First-principles data

formula	symmetry	case	theory	remark	volume [Å³/atom]	lab value
Ni6CoFe	No. 63	-0.5% biaxial strain parallel to (010)	MEAM (force field)	-	11.1	-
PtCo2Mo	No. 139	under 5 GPa	GGA-PBEsol	-	12.4	-
Ga4Ti2Er	No. 139	-	GGA-PBEsol	-	17.1	volume 17.57 Å³/atom (diffraction)
SnZr2S6	No. 164	-1.2% biaxial strain parallel to (0001)	PET-MAD-S 1.6+D3(BJ) (machine-learned potential)	-	22.4	-
PdCo2FeN	No. 123	-	r²SCAN	-	11.1	-
HgCoS2	R-3m	-	r²SCAN	-	18.4	-
Mo4SSe3Te4	No. 8	-	rev-vdW-DF2	-	22.7	-
In3Au4Sb	No. 65	-	GGA-PBEsol	doubtful: it relaxed to a cell whose proportions differ from the given one's by over 8%	22.2	-
FeCo4Pd8	C2/m	at 8 GPa	GGA-PBEsol	-	12.8	-
BeCdHgSe3	P3m1	-	HSE06	-	25.0	-
CuInSe2	R-3m	+3% biaxial strain in the (0001) plane	HSE06	-	21.1	unstrained CuInSe2 (I-42d): volume 24.24 Å³/atom (diffraction)
EuPdRuGe2	I-4m2	-	MACE-MPA-0 (machine-learned potential)	-	19.1	-
In8W	No. 139	-	SG4	-	22.7	-
WNbC2	No. 25	-	PET-OMAD-S (machine-learned potential)	-	10.8	-
elemental phosphorus (P)	No. 166	C2/m starting geometry	r²SCAN+D4	-	18.1	P (Cmce): volume 19.03 Å³/atom (293 K, diffraction)
Nb6HfC2N5	No. 44	under 16 GPa	HISS	-	10.3	-